DFT results

We ran HSE06+BSE on rubidium tellurite [P321, #150] and found that its E_b (lowest direct exciton) is 1.818 eV, its lowest bright exciton energy is 3.416 eV and its n at 589 nm including e–h interaction is 1.825. When La5ScIn2N2 [I4/mmm, #139] is calculated with PBEsol, the volume is 24.5 Å^3/atom. When SrAgLaIn [P4mm, #99] is calculated with SCAN+rVV10, the electronic DOS in a window of about ±0.2 eV centered on the Fermi energy is 0.708 states/eV per atom. As measured, MgO2 (Pa-3) has an optical gap of 4.41 eV (nanostructure, UV-Vis absorption). We ran RS-DDH on pyrite-type magnesium peroxide and found that its computed smallest valence-to-conduction band gap at the same k-point is 8.317 eV. When Cu4ZrS4 [I-42m, #121] (under biaxial strain of +0.8% in the (110) plane) is calculated with PBEsol, the static dielectric constant is 10.4. When CuPtNiAl3 [P4mm] is calculated with PBEsol, the elastic stiffness constant C33 is 205.8 GPa, the elastic stiffness constant C44 is 102.0 GPa and the Poisson's ratio (Voigt–Reuss–Hill average) is 0.356. When KLiSe [Pnma, #62] is calculated with WC, the directional harmonic mean hole mass ⟨1/m_h*⟩⁻¹ is 0.733 m_0. When YCo3B2 [P6/mmm, #191] (P = 20 GPa) is calculated with PBEsol (remark: without LO-TO splitting), the highest-frequency Γ mode without LO–TO splitting is 711 cm-1. We ran HSE06 on Sr4SiGeO8 [F222] and found that its unit-cell parameter a is 6.502 angstrom, its cell length b is 10.36 angstrom, its lattice parameter c is 12.98 angstrom, its density ρ is 4.402 g/cc, its nearest-neighbor distance averaged over all atoms is 1.924 angstrom and its average distance from Sr to its 6 nearest neighbors is 2.537 angstrom. We ran r2SCAN on CaMgSn [Pnma, #62] and found that its computed band gap is 0.00 eV. In the lab, HfSiO4 (I41/amd) shows a formation enthalpy of -2050.6 kJ/mol (hafnon (zircon structure), 298 K, drop solution calorimetry). We ran PBEsol on HfSiO4 [I41/amd] and found that its formation energy is -3.25 eV per atom. We ran HSE06 on BaAg2SnS4 [I222, #23] (uniaxial strain ε = -2.4% along [010]) (remark: without LO-TO splitting) and found that its highest-frequency Γ mode without LO–TO splitting is 358 cm-1. We ran r2SCAN+rVV10 on MoAl [Cm, #8] (remark: doubtful: it includes the strain energy of another functional's geometry) and found that its formation energy is -0.16 eV per atom. We ran r2SCAN on ordered Hg0.5Zn0.5SnTe2 [C2/m, #12] and found that its volume is 28.7 Å^3/atom. We ran PET-OMat-S (machine-learned potential) on In3GaSbAs3 [R3m] (remark: without LO-TO splitting) and found that its highest-frequency Γ mode without LO–TO splitting is 233 cm-1. When hcp aluminum [P63/mmc, #194] (sheared by +1.2% between the [1-100] and [0001] axes) is calculated with r2SCAN, the frequency of the lowest Γ-point optical mode (negative values denote imaginary frequencies) is 162.4 cm-1. When CrPb4 [Im-3m, #229] is calculated with HISS (remark: not the ground state), the volume is 30.2 Å^3/atom. We ran HSE06+D3(BJ) on digallium pentatelluride [Cmc21, #36] and found that its formation energy is -0.27 eV per atom. We ran PBEsol on GeSi3 [R3m] (+1.6% biaxial strain in the (0001) plane, other dimensions held) and found that its energy relative to the unstrained structure is 7.041 meV/atom and its average in-plane stress (tensile positive) is 3.319 GPa. When Li5InO4 [P2/m, #10] is calculated with PBEsol, the formation energy is -1.83 eV per atom. We ran r2SCAN on RhAl3 [Cmcm] and found that its volume is 14.4 Å^3/atom. We ran PBEsol on BaSbAsO6 [P312, #149] and found that its frequency of the lowest Γ-point optical mode (negative values denote imaginary frequencies) is 94.00 cm-1, its orientationally averaged electronic relative permittivity ε_r,∞ is 3.583, its static refractive index n(0) averaged over directions is 1.893 and its birefringence Δn (n_e − n_o) is -0.151. We ran HSE06 on cesium hydrosulfide [P21/m, #11] (in the CsHSe lattice) and found that its computed band gap is 4.05 eV. We ran B1WC on ordered Ga1.5Al0.5NP [Cm, #8] and found that its computed smallest valence-to-conduction band gap at the same k-point is 1.051 eV.